Computed values

1. Pb2SeS (space group P4/mmm), +1.5% biaxial strain parallel to (001): r2SCAN strain normal to the (001) plane -0.360 %
2. Rb4Te3Se (space group Pm), +1.5% biaxial strain parallel to (001): rMS-RPBEl mean electron mass 1.06 electron masses
3. ZrNiAs (space group Cmcm): rev-vdW-DF2 density of states within about 0.2 eV of the Fermi level 0.846 states/eV per atom
4. CeSF (space group P4/nmm): PBEsol net moment 0.30 μB per atom
5. PtCoNi4 (space group Pmmm): MACE-MPA-0 (machine-learned potential) volume 11.9 Å³ per atom
6. CsZnBiBr6 (space group P-31c): r2SCAN volume 39.9 Å³ per atom
7. NiAuIn (space group Imma): PBEsol density of states within about 0.2 eV of the Fermi level 0.472 states/eV per atom
8. BaNi2Si (space group R3m): r2SCAN+rVV10 volume 19.9 Å³ per atom
9. Zn2V2Se3S3 (space group Pm): PBEsol+DMFT largest lasting moment of a d shell in the paramagnet 1.390 μB, largest instantaneous moment of a d shell 2.112 μB, mass enhancement of the quasiparticles 2.413
10. beta′-TiNi2Al, -1.6% biaxial strain parallel to (001): MACE-MPA-0 (machine-learned potential) volume 12.6 Å³ per atom
11. SnS2 (tin disulfide) (space group P21/c): HSE06+D3 calculated smallest direct gap 3.051 eV [expt.: SnS2 (CdI2 type (C6), P-3m1): smallest direct gap = 2.88 eV (direct transition, optical absorption)]
12. TaCo (space group P4/nmm): WC (remark: doubtful: it includes the strain energy of another functional's geometry) energy of formation -0.08 eV per atom
13. Mn2Fe3Co5 (space group P4/mmm): PBEsol elastic Debye temperature 603.8 K
14. HgMg3S3Te (space group P3m1): r2SCAN volume 26.0 Å³ per atom
15. Ba2YFe3O8 (space group P4/mmm): vdW-DF-cx density of states within about 0.4 eV of the Fermi level 0.420 states/eV per atom, spin polarisation near the Fermi level -41.90 %, largest spin moment on one atom 3.639 μB [expt.: ordered moment = 3.8 μB (for Fe, 10 K, neutron diffraction)]
16. In2O3 (indium oxide) (space group C2/m): r2SCAN volume 12.3 Å³ per atom [expt.: In2O3 (R-3c): volume = 12.61 Å³/atom (diffraction)]
17. ScPtPd2 (space group P4/mmm): SevenNet-0 (machine-learned potential) energy of formation -0.96 eV per atom
18. Ba2FeNi3P8 (space group P-4m2): LDA density of states within about 0.4 eV of the Fermi level 0.520 states/eV per atom, spin polarisation near the Fermi level -10.08 %, largest spin moment on one atom 0.798 μB
19. CaMgSb (space group I4/mmm), ε_[001] = -2%, uniaxial: optB88-vdW density of states within about 0.2 eV of the Fermi level 0.229 states/eV per atom
20. Bi2Sb2STe5 (space group P2/m), +1.5% biaxial strain parallel to (001): r2SCAN+D3(BJ) volume 33.0 Å³ per atom
21. PbCd2Se2Te (space group P3m1): rMS-RPBEl volume 26.9 Å³ per atom
22. Ta5Nb3 (space group Im-3m): optB86b-vdW (remark: doubtful) density of states within about 0.2 eV of the Fermi level 1.463 states/eV per atom
23. La6AgAuO12 (space group C2/m): r2SCAN volume 15.5 Å³ per atom
24. CrTi2NbN4 (space group Cm), 120° spin spiral: PBEsol lattice constant a 5.145 Å, lattice constant b 2.972 Å, lattice constant c 9.969 Å, density 6.560 g/cm³, mean distance to the nearest neighbour 2.085 Å
25. MnFeCo2Pd6 (space group P21/m): PBEsol density of states within about 0.4 eV of the Fermi level 0.913 states/eV per atom, spin polarisation near the Fermi level -54.46 %, largest spin moment on one atom 3.825 μB
26. MnSnCl6 (space group P312): MACE-MPA-0 (machine-learned potential) (remark: not the ground state) volume 24.8 Å³ per atom
27. NaCa4Ta3O12 (space group Im-3m): r2SCAN+rVV10 (remark: doubtful) hole mass (harmonic mean over directions) 3.000 m_e
28. Ta2IrGe2 (space group P4/mbm): r2SCAN lattice constant a 6.215 Å, lattice constant c 4.151 Å, density 14.49 g/cm³, mean distance to the nearest neighbour 2.534 Å
29. Sr2BiNbO6 (space group C2/m): MACE-MPA-0 (machine-learned potential) bulk modulus 123 GPa
30. Sn3Cd2S5 (space group R3m): rev-vdW-DF2 volume 25.7 Å³ per atom
31. Zn3Mg3Se5Te (space group C2/m): PET-MAD-S 1.6 (machine-learned potential) lowest optical phonon at the zone centre (negative if imaginary) -45.75 cm⁻¹
32. Cs2ZnSi (space group Cmcm), -2% biaxial strain in the (001) plane: HSE06 calculated band gap 1.04 eV